Simulation summary

MACE-MPA-0 (machine-learned potential) gives Ca8Pd3Au3Zn2 intermetallic in No. 42 a volume of 25.3 Å³/atom.

PBEsol predicts that the potassium gold carbide KAuC2 in No. 12 (remark: doubtful: it relaxed to a cell whose proportions differ from the given one's by over 8%) has a volume of 23.2 Å³/atom.

LDA predicts that KRbAsOF5 in Imm2 has a volume of 14.8 Å³/atom.

PBEsol predicts that Ta2NbVW2Mo2 in No. 63 has a volume of 15.9 Å³/atom.

r2SCAN gives AgTeI in No. 12 a volume of 33.0 Å³/atom.

r2SCAN gives YScPd4Cu2 intermetallic in No. 65 a volume of 16.1 Å³/atom.

PBEsol gives Rh4Ni in C2/m a volume of 13.0 Å³/atom.

r2SCAN+D3(BJ) predicts that the zirconium niobium telluride ZrNbTe4 in No. 12 has a volume of 28.5 Å³/atom.

PBEsol gives RuZn4Cd2 intermetallic in No. 139 a volume of 16.5 Å³/atom.

PBEsol gives AuIn2 intermetallic in No. 140 a volume of 21.7 Å³/atom. As measured, AuIn2 (Fm-3m) has a volume of 22.91 Å³/atom (diffraction).

PBEsol gives BaPbHf2O6 in Fm-3m a volume of 14.2 Å³/atom.

WC gives AgZnPS2O2 in C2 a volume of 17.4 Å³/atom.

PBEsol gives Mg2Cd2SeTe3 in No. 6 a volume of 31.9 Å³/atom.

r2SCAN gives the hafnium titanium phosphide Hf3TiP5 in No. 8 a volume of 18.9 Å³/atom.

PET-OMat-S (machine-learned potential) predicts that Ir2SbAsS2 in No. 4 has a volume of 17.9 Å³/atom.

PBEsol predicts that Mg4Ag2Au4InHg in No. 10 has a volume of 17.9 Å³/atom.

PBEsol gives the chromium silver sulfide Cr2AgS4 in No. 12 a volume of 17.4 Å³/atom.

PBEsol predicts that SnSTe in Imma has a volume of 27.4 Å³/atom.

PBEsol gives NaLi3Be4Sb4 in I4mm a volume of 18.6 Å³/atom.

MACE-MPA-0 (machine-learned potential) predicts that Ti2NbVPt12 intermetallic in No. 139 has a volume of 15.5 Å³/atom.

PBEsol predicts that Ba2ThAg2Se5 in C2/m has a volume of 27.7 Å³/atom.

r2SCAN+D3(BJ) predicts that the palladium platinum tin sulfide PdPtSn2S8 in No. 2 has a volume of 20.7 Å³/atom.

r2SCAN predicts that MgGa intermetallic in No. 187 has a volume of 19.3 Å³/atom. In experiments on MgGa (I41/a), the volume is 19.16 Å³/atom (diffraction).

MACE-MPA-0 (machine-learned potential) predicts that HfTaV2Ge2 in Cmcm has a volume of 15.9 Å³/atom.

PBEsol gives Ti6Nb3Fe2Co intermetallic in No. 65 a volume of 14.7 Å³/atom.

rVV10 gives ZrICl in No. 12 a volume of 27.4 Å³/atom.

MACE-MPA-0 (machine-learned potential) gives Co2NiCu2 intermetallic in No. 107 a volume of 11.4 Å³/atom.

PBEsol gives Cs4Sn2Br3ClI4 in No. 12 a volume of 43.9 Å³/atom.

r2SCAN predicts that Rb4K2AsP in No. 12 has a volume of 39.5 Å³/atom.

MACE-MPA-0 (machine-learned potential) predicts that Ti8Ir2AgAu intermetallic in No. 139 has a volume of 16.3 Å³/atom.

r2SCAN predicts that LiNd2O3H in No. 71 has a volume of 11.5 Å³/atom.

PBEsol gives GaAlAsSb in No. 160 a volume of 25.8 Å³/atom.